{"formula": "Sr2Pb4Te5S", "sg": "C2/m", "xc": "r2SCAN", "remark": "without LO-TO splitting", "highest phonon wavenumber at q = 0 (without LO–TO splitting) [1/cm]": 196}
{"formula": "TiNb2N3", "sg": "P63mc", "xc": "HSE06", "calculated energy gap [eV]": 0.0}
{"formula": "WMoRu5Ir", "sg": "Amm2", "xc": "LDA", "calculated energy gap [eV]": 0.0}
{"formula": "WTiSi3C5", "sg": "P3m1, No. 156", "xc": "PET-OMat-S (machine-learned potential)", "volume [Å³/atom]": 12}
{"formula": "Ti2CoAl8", "sg": "P4/mmm, No. 123", "xc": "PBEsol+DMFT", "long-time d-shell moment in the paramagnet (maximum over sites) [μB]": 0.153, "maximum instantaneous local moment of a d shell [μB]": 1.658, "quasiparticle mass renormalisation": 1.129}
{"formula": "RuAuSn4", "sg": "P4/mmm, No. 123", "xc": "HSE06", "lowest optical phonon frequency at Γ (imaginary shown as negative) [1/cm]": 72.55}
{"formula": "LiTaNb2O8", "sg": "Cm, No. 8", "xc": "PBEsol", "arithmetic mean of the Voigt and Reuss shear moduli [GPa]": 48.83, "VRH-averaged elastic modulus E [GPa]": 129.4, "highest Gamma-point phonon wavenumber of the calculated cell [1/cm]": 951.9, "mixing enthalpy with respect to Cm LiNb3O8 and Cm LiTa3O8 [meV per atom]": 7.966, "Poisson's ratio νH in the Hill approximation": 0.326, "longitudinal sound velocity vl (polycrystalline) [km s⁻¹]": 6.006}
{"formula": "CrFeCoSi", "sg": "F-43m, No. 216", "xc": "OFR2", "remark": "doubtful", "magnetic moment per atom [Bohr magnetons per atom]": 0.7, "expt.": "CrFeCoSi (alloy, Fm-3m): saturation moment per atom = 0.705 μB (saturation magnetization)"}
{"formula": "In3Al2P3As2", "sg": "Imm2, No. 44", "case": "under biaxial strain of +1% in the (001) plane", "xc": "HSE06", "lowest optical phonon frequency at Γ (imaginary shown as negative) [1/cm]": 51.12}
{"formula": "Sr2Bi2O7", "sg": "Imma", "case": "+1% biaxial strain in the (010) plane", "xc": "r2SCAN", "E(ε) − E(0) [meV per atom]": 1.855, "⟨σ∥⟩ (tension positive) [GPa]": 1.946}
{"formula": "BAl4As5", "sg": "I-4, No. 82", "xc": "MACE-MPA-0 (machine-learned potential)", "bulk modulus [GPa]": 82}
{"formula": "K2PbTiTe4", "sg": "P2/m, No. 10", "xc": "SevenNet-0 (machine-learned potential)", "arithmetic mean of the Voigt and Reuss shear moduli [GPa]": 9.94, "VRH-averaged elastic modulus E [GPa]": 26.37, "Poisson's ratio νH in the Hill approximation": 0.327, "longitudinal sound velocity vl (polycrystalline) [km s⁻¹]": 2.784, "transverse wave speed cT in a polycrystalline solid [km s⁻¹]": 1.412, "elastic Debye temperature θD [K]": 143.9}
{"formula": "nickel disilicide (NiSi2)", "sg": "P4/mmm, No. 123", "xc": "SCAN", "density of states N(E) averaged over approximately EF ± 0.2 eV [states/eV per atom]": 0.358, "mean Fermi velocity ⟨vF⟩ [10⁵ m/s]": 6.567}
{"formula": "Pd4Ag", "sg": "R-3m", "xc": "PBEsol+DMFT", "calculated energy gap [eV]": 0.0}
{"formula": "Li2HfBr6", "sg": "P-31m, No. 162", "xc": "HSE06+D3", "volume [Å³/atom]": 28}
{"formula": "TiAuAl", "sg": "P-6m2", "xc": "r2SCAN", "basal-plane resistivity scaling figure of merit (ρ0λ) [10⁻¹⁶ Ω m²]": 18.45, "ρ0λ along c [10⁻¹⁶ Ω m²]": 8.541}
{"formula": "Sc2AlN3", "sg": "I4/mmm, No. 139", "case": "+2% biaxial strain in (001), no Poisson relaxation", "xc": "HSE06", "mean distance to the closest neighbouring atom [angstrom]": 2.078, "shortest center-to-vertex distance in the Sc coordination polyhedron [angstrom]": 2.101, "maximum first-shell Sc–neighbour separation r_max [angstrom]": 2.337}
{"formula": "cubic aluminium phosphide", "case": "+1% strain applied along the [110] axis", "xc": "mTASK", "calculated Eg (direct) [eV]": 5.037, "expt.": "unstrained AlP (zincblende, F-43m): smallest direct gap = 3.62 eV (300 K, excitonic gap, photoluminescence)"}
{"formula": "Ca2RhAuN", "sg": "P4/mmm, No. 123", "xc": "PET-OMat-S (machine-learned potential)", "lowest optical phonon frequency at Γ (imaginary shown as negative) [1/cm]": 55.71}
{"formula": "Y2ZnIn", "sg": "I4/mmm, No. 139", "xc": "PET-OMat-S (machine-learned potential)", "volume [Å³/atom]": 25}
{"formula": "Ir4Ni", "sg": "R-3m, No. 166", "case": "under biaxial strain of -3% in the (0001) plane", "xc": "r2SCAN", "volume [Å³/atom]": 13}
{"formula": "In3PSb2", "sg": "Pmm2", "xc": "r2SCAN", "crystallographic density Dx [g/cm^3]": 5.382, "mean distance to the closest neighbouring atom [angstrom]": 2.686, "lattice parameter a [angstrom]": 4.478, "lattice parameter b [angstrom]": 13.48, "length of lattice vector c [angstrom]": 6.328, "average In-site bond length (4 nearest neighbors) [angstrom]": 2.748}
{"formula": "CsLuRuH6", "sg": "F-43m", "xc": "PET-OMAD-S (machine-learned potential)", "ΔEf [eV/atom]": -0.1}
{"formula": "Sr2Pd2Au2SiGe3", "sg": "C2, No. 5", "xc": "r2SCAN", "average distance from Si to its 5 nearest neighbors [angstrom]": 2.480, "average distance from Ge to its 5 nearest neighbors [angstrom]": 2.590}
{"formula": "CdMg3ZnS2Te3", "sg": "Cm, No. 8", "case": "under biaxial strain of -0.8% in the (001) plane", "xc": "r2SCAN", "remark": "without LO-TO splitting", "highest phonon wavenumber at q = 0 (without LO–TO splitting) [1/cm]": 349}
{"formula": "Sr2TeI2", "sg": "P-3m1, No. 164", "xc": "PET-MAD-S 1.6+D3(BJ) (machine-learned potential)", "volume [Å³/atom]": 41}
{"formula": "Rb2MoCl4Br2", "sg": "I4/mmm, No. 139", "case": "in the Cs2MoCl4Br2 lattice", "xc": "PBEsol+DMFT", "calculated energy gap [eV]": 0.0}
{"formula": "SrCu2O2", "sg": "I4_1/amd, No. 141", "case": "-1% strain applied along the [001] axis", "xc": "r2SCAN", "E(ε) − E(0) [meV per atom]": 0.637, "applied uniaxial stress (σ > 0 for tension) [GPa]": -1.404}
{"formula": "Ti5VC3", "sg": "P31m", "xc": "r2SCAN", "crystallographic density Dx [g/cm^3]": 4.710, "mean distance to the closest neighbouring atom [angstrom]": 2.071, "lattice parameter a [angstrom]": 5.244, "length of lattice vector c [angstrom]": 4.830, "average V-site bond length (3 nearest neighbors) [angstrom]": 2.030}
{"formula": "AcAgOSe", "sg": "P4/nmm", "case": "+1.5% biaxial strain in the (110) plane", "xc": "r2SCAN+D3(BJ)", "lowest optical phonon frequency at Γ (imaginary shown as negative) [1/cm]": 40.13, "one-third of the trace of the high-frequency dielectric tensor": 6.349, "long-wavelength index of refraction (isotropic average)": 2.520}
{"formula": "LaCuS2", "sg": "Pmma, No. 51", "xc": "HSE06", "volume [Å³/atom]": 25, "expt.": "LaCuS2 (P21/c): volume = 20.70 Å³/atom (diffraction)"}
{"formula": "Ti4InSnC2", "sg": "P-6m2, No. 187", "xc": "AM05", "remark": "doubtful: it includes the strain energy of another functional's geometry", "ΔEf [eV/atom]": -0.8}